Calculated properties

PET-OMat-S (machine-learned potential) predicts that SnGeSc2Sb2S8 [C222] ((001)-plane biaxial strain: +3%) has an atomic volume of 24.0 Å³ per atom. PET-OMAD-S (machine-learned potential) predicts that bismuth tantalate [I41/a] has an atomic volume of 13.2 Å³ per atom. Measurements on BiTaO4 (Pnna) find a volume of 13.72 Å³/atom (diffraction). revPBE gives Au [Im-3m] an atomic volume of 18.3 Å³ per atom. In the lab, Au (Fm-3m) shows a volume of 16.88 Å³/atom (293 K, diffraction). SevenNet-0 (machine-learned potential) predicts that T1-phase sodium niobate has an atomic volume of 12.4 Å³ per atom. Experimentally, NaNbO3 (Pbcm) has a volume of 11.89 Å³/atom (diffraction).